DFT results

Li2CuCoO4 (lithium copper cobalt oxide) (No. 74), (110) facet
functional: r²SCAN
IP: 5.0 eV

chalcopyrite SnMgAs2
functional: r2SCAN+rVV10
crystal density: 4.45 g/cm³
decomposition energy (negative if stable): -23 meV per atom
cohesive energy per atom: 3.24 eV/atom

In4GeS4 (No. 205)
functional: r2SCAN+rVV10
calculated bandgap energy: 1.6 eV

intermetallic MgNiIr (No. 95)
functional: r²SCAN
line resistivity at 8 nm linewidth and 300 K (square cross-section, r2SCAN): 32.9 μΩ cm

beta-strontium hafnium sulfide, (010) facet
functional: r2SCAN+rVV10
specific surface energy: 0.8 J m⁻²

NiCu2SiO5 (No. 12)
functional: r2SCAN+U
modulus of rigidity: 52 GPa
Young's modulus: 137 GPa

β-zinc diphosphide
functional: DD-r2SCANH with spin-orbit coupling
calculated bandgap energy: 1.5 eV
measured: band gap = 1.6 eV (beta, monoclinic, exciton optical spectroscopy)

Bi2WO6 (bismuth tungsten oxide) (No. 41)
functional: Boltzmann equation in the hybrid HSE06
coherence fraction κ_C/κ_L at 300 K (HSE06, BTE): 23.94 %
ratio of largest to smallest principal lattice thermal conductivity at 300 K from the phonon Boltzmann equation at the HSE06 level: 2.02
smallest principal value of the HSE06 BTE lattice thermal conductivity tensor at 300 K: 1.27 W m-1 K-1
phonon ⟨Γ/ω⟩ at 300 K (HSE06, BTE): 3.82 %
directionally averaged HSE06 κ_L at 300 K: 2.05 W m-1 K-1

Mg2Ni2Ta2O9 (P-3c1)
functional: r2SCAN+U
cell volume per atom: 11 A^3/atom

ordered CdSnAs1.5P0.5 (No. 5)
functional: r²SCAN
clamped-ion permittivity ε_∞ computed with the r2SCAN functional: 13.74

CuTaO3 (copper tantalum oxide) (No. 12)
functional: r2SCAN+U
Debye velocity v_D: 2.16 km/s
fastest elastic wave speed in any crystal direction: 6.45 km/s
speed of the slowest acoustic mode in its slowest direction: 1.42 km/s
acoustic impedance Z (polycrystal): 27.1 MRayl
Cahill's glass limit of the phonon thermal conductivity at 300 K: 0.73 W m-1 K-1

intermetallic ThCu3 (No. 63)
functional: vdW-DF-cx
calculated bandgap energy: 0.0 eV

Bi2Sn2Te5 (bismuth tin telluride) (No. 164)
functional: Boltzmann equation in the hybrid HSE06+D3
remark: relaxed again to a volume 9% smaller than its try's
ratio of largest to smallest principal lattice thermal conductivity at 300 K from the phonon Boltzmann equation at the HSE06 level: 1.46
coherence fraction κ_C/κ_L at 300 K (HSE06, BTE): 11.54 %
phonon ⟨Γ/ω⟩ at 300 K (HSE06, BTE): 2.00 %
smallest principal value of the HSE06 BTE lattice thermal conductivity tensor at 300 K: 1.52 W m-1 K-1
directionally averaged HSE06 κ_L at 300 K: 2 W m-1 K-1

intermetallic Ti3MoNi (No. 160)
functional: r²SCAN
magnetic moment: 0.0 μB/atom

L12 Ni3Fe (No. 221)
functional: r2SCAN+DMFT at 600 K with a fixed double counting
visible light transmittance of a 10 nm metal film (DMFT): 25 %
calculated paramagnetic-state gap in the dynamical mean-field theory calculation of optical properties: 0.0 eV
∫σ_DMFT(ω)dω/∫σ_band(ω)dω for ħω below 0.5 eV: 53 %
α_DMFT(λ = 5000 nm): 32.0 per μm
DMFT-calculated reflectivity R at λ = 5000 nm: 85 %
DMFT solar absorptance of a flat surface: 29 %

BaY2ZnO5 (barium yttrium zinc oxide) (No. 62)
functional: HSE
calculated bandgap energy: 4.7 eV

Mg3Hg2Se5 (Imm2), (152) surface
functional: r²SCAN
specific surface energy: 0.4 J m⁻²

SrCu2O2 (strontium copper oxide) (No. 141)
functional: AMSET without the carriers' screening of phonons (r2SCAN's bands fitted to HSE06's, with spin-orbit coupling)
POP share of the total hole scattering rate at 300 K (pure crystal): 99 %
best-to-worst-axis S²σ ratio at 300 K from AMSET, at the hole concentration that maximises the best-axis S²σ: 2.7
doping-optimised p-type AMSET power factor along the most favourable axis at 300 K: 2.3 μW/(cm K²)
electrical conductivity σ computed with AMSET for 10¹⁹ cm⁻³ hole doping at 300 K: 4 S/cm
hole drift mobility μ computed using AMSET at a carrier density of 10¹⁹ cm⁻³ and 300 K: 2 cm²/Vs

intermetallic Ti3Mn (No. 225)
functional: optB86b-vdW
heat of formation: 0.0 eV/atom

Ti3Zn (Pm-3m)
functional: r²SCAN
magnetic moment: 0.0 μB/atom

SrGa2Br6 (R3)
functional: r2SCAN+rVV10
bulk modulus B: 9 GPa

ordered ZnSiAs0.5P1.5 (No. 5)
functional: HSEsol
static dielectric constant ε_0: 11

intermetallic UMn (No. 227), (211) facet
functional: r²SCAN
work function: 3.5 eV

intermetallic Fe7Co2 (No. 164)
functional: r2SCAN, for the best-conducting or the mean polarisation
lowest plasmon excitation energy (polarization-averaged or polarized along the best-conducting direction): 7.06 eV

TlCuHfSe3 (thallium copper hafnium selenide) (No. 63)
functional: HSE
calculated bandgap energy: 1.2 eV

Rb3ThF7 (rubidium thorium fluoride) (No. 8)
functional: HSE
calculated min. direct gap: 8.03 eV

Ga2ZnGeN4 (No. 121)
functional: HSE06+D3
calculated bandgap energy: 3.2 eV
measured: Ga2ZnGeN4 (alloy, P63mc): band gap = 3.02 eV

SrPd2Ga2 (P4/nmm), (101) surface
functional: r²SCAN
work function: 2.9 eV

Sn3SiO8 (Immm), (233) surface
functional: r²SCAN
specific surface energy: 1.4 J m⁻²

Sc2Co3Si5 (C2/c), (010) surface
functional: r²SCAN
work function: 4.1 eV

TiV3Ga2C2 (P3m1)
functional: r²SCAN
r2SCAN plasma frequency: 2.97 eV
line resistivity at 8 nm linewidth and 300 K (square cross-section, r2SCAN): 41.1 μΩ cm
ρ_ph(77 K) from Ziman's formula with r2SCAN: 2.78 μΩ cm
Drude relaxation time at 300 K (r2SCAN): 17.3 fs
temperature coefficient of resistivity (TCR) due to electron-phonon scattering at 300 K, calculated with r2SCAN: 0.428 % per K
maximum-to-minimum directional resistivity ratio from the r²SCAN functional: 1.98

intermetallic MoRu7 (No. 187)
functional: anisotropic Eliashberg theory in r2SCAN
superconducting transition temperature from anisotropic Eliashberg theory in r2SCAN, including any correction for spin-orbit coupling: 3.1 K